Computed values

Calculations on ordered BaIn1.5Ga0.5O4 [P3, trigonal] with DFT (PBEsol) yield a cell volume per atom of 18.1 Å3/atom.
Calculations on C10H10Br4 [P21/c, monoclinic] (at 4 GPa) with MACE-MPA-0+D3(BJ) (machine-learned potential) yield a cell volume per atom of 11.3 Å3/atom. Measurements on C10H10Br4 (P21/c) at ambient pressure find a volume of 12.87 Å³/atom (298 K, diffraction).